Relaxed structures from a DFT study of Cl on Te's site in MoTe2 (P63/mmc)

They can include metastable forms and reference structures, such as a clean host or a free molecule. Learned potentials proposed many of the starting structures, and made any amorphous part.

A periodic cell (ClMo18Te35, charge -1), relaxed in DD-RSH-CAM:
54
Lattice="10.6266 0 0 5.3133 9.2029 0 0 0 14.1809" pbc="T T T"
Te 1.784 1.019 1.767
Te 5.317 1.025 1.77
Te 8.85 1.017 1.771
Te 3.546 4.089 1.769
Te 7.089 4.092 1.769
Te 10.631 4.095 1.764
Te 5.316 7.155 1.77
Te 8.861 7.157 1.774
Te 12.401 7.156 1.772
Mo 3.543 2.041 3.548
Mo 7.081 2.044 3.549
Mo 10.629 2.041 3.531
Mo 5.314 5.108 3.549
Mo 8.857 5.104 3.548
Mo 12.396 5.105 3.547
Mo 7.082 8.175 3.548
Mo 10.628 8.179 3.549
Mo 14.169 8.171 3.549
Te 1.77 1.026 5.318
Te 5.318 1.026 5.326
Te 8.866 1.026 5.315
Te 3.544 4.088 5.327
Te 7.091 4.09 5.328
Te 10.631 4.08 5.321
Te 5.318 7.156 5.326
Te 8.858 7.156 5.323
Te 12.401 7.154 5.325
Te 7.142 2.062 8.842
Te 5.32 5.106 8.845
Te 7.056 8.225 8.842
Te 10.654 8.206 8.792
Te 3.484 2.003 8.91
Te 8.923 5.096 8.884
Te 12.343 5.085 8.896
Te 14.192 8.202 8.853
Cl 10.567 1.985 9.026
Mo 5.4 1.018 10.604
Mo 1.532 1.093 10.639
Mo 8.954 1.062 10.637
Mo 10.626 3.813 10.633
Mo 3.548 4.104 10.622
Mo 7.099 4.095 10.618
Mo 5.317 7.157 10.623
Mo 8.893 7.231 10.597
Mo 12.396 7.231 10.601
Te 3.503 1.993 12.324
Te 8.929 5.121 12.329
Te 12.336 5.106 12.33
Te 7.121 2.052 12.393
Te 5.323 5.104 12.398
Te 7.089 8.209 12.379
Te 10.649 8.198 12.409
Te 14.17 8.186 12.385
Te 10.58 1.995 12.6
